| compound | symmetry | case | functional | result | lab value |
|---|---|---|---|---|---|
| Ba2Si | Pnma | point defect As_Si, 1 of 8 replaced | r2SCAN | lattice constant a 8.428 angstrom; unit-cell parameter b 5.380 angstrom; lattice parameter c 10.16 angstrom; average distance from the dopant site to its 9 nearest neighbors 3.592 angstrom; per-atom volume change ΔV/V0 -0.654 % | - |
| Ca2LaGaN | Cmmm | - | PBEsol | lattice constant a 6.768 angstrom; unit-cell parameter b 6.778 angstrom; lattice parameter c 5.023 angstrom; density 4.364 g/cm³; mean nearest-neighbour (NN) spacing 2.616 angstrom; average distance from Ga to its 12 nearest neighbors 3.442 angstrom | - |
| Ti2Ni3Si4 | P21/c | Hf substituting for Ti, 1 in 8 | r2SCAN | lattice constant a 7.151 angstrom; unit-cell parameter b 6.678 angstrom; lattice parameter c 5.045 angstrom; average distance from the dopant site to its 18 nearest neighbors 2.923 angstrom; per-atom volume change ΔV/V0 0.905 % | - |
| ordered Mg0.5Cd0.5S0.5Te0.5 | Pmm2 | point defect Bi_Te, 1 of 8 replaced | r2SCAN | lattice constant a 4.255 angstrom; unit-cell parameter b 4.398 angstrom; lattice parameter c 6.189 angstrom; average distance from the dopant site to its 4 nearest neighbors 2.816 angstrom; per-atom volume change ΔV/V0 0.391 % | - |
| KAuTe | P6_3/mmc | point defect Pb_Au, with 5.56% lead | r2SCAN | lattice constant a 4.739 angstrom; lattice parameter c 9.805 angstrom; average distance from the dopant site to its 3 nearest neighbors 3.033 angstrom; per-atom volume change ΔV/V0 1.252 % | - |
| MnTe2 | Cmcm | point defect Cr_Mn, 1 of 8 replaced | rVV10 | lattice constant a 3.878 angstrom; unit-cell parameter b 6.546 angstrom; lattice parameter c 12.55 angstrom; average distance from the dopant site to its 6 nearest neighbors 2.734 angstrom; per-atom volume change ΔV/V0 -0.280 % | - |
| half-Heusler TiPtGe | F-43m | point defect Mg_Ge, 1 of 8 replaced | r2SCAN | lattice constant a 5.972 angstrom; average distance from the dopant site to its 4 nearest neighbors 2.621 angstrom; per-atom volume change ΔV/V0 1.253 % | - |
| PbBAsO5 | P31 | - | r2SCAN | lattice constant a 7.163 angstrom; lattice parameter c 6.942 angstrom | a = 7.122, c = 6.935 Å (single crystal, single-crystal X-ray diffraction) |
| LaPd4Zn | Cmmm | - | r2SCAN | lattice constant a 5.551 angstrom; unit-cell parameter b 8.748 angstrom; lattice parameter c 4.466 angstrom | - |
| CdI2-type SiS2 | P-3m1 | point defect Ir_Si, 1 of 9 replaced | r2SCAN+D3(BJ) | lattice constant a 3.307 angstrom; average distance from the dopant site to its 6 nearest neighbors 2.341 angstrom | - |
| TaZn2Ga4 | I4/mmm | point defect Pb_Ga, 1 of 16 replaced | r2SCAN | lattice constant a 5.587 angstrom; lattice parameter c 7.716 angstrom; average distance from the dopant site to its 10 nearest neighbors 2.916 angstrom; per-atom volume change ΔV/V0 2.940 % | - |
| CdHgSeTe | P2 | Tl substituting for Cd (next to 1 Se and 3 Te), 1 in 6 | r2SCAN | lattice constant a 7.731 angstrom; unit-cell parameter b 4.359 angstrom; lattice parameter c 10.24 angstrom; average distance from the dopant site to its 4 nearest neighbors 3.152 angstrom; per-atom volume change ΔV/V0 0.584 % | - |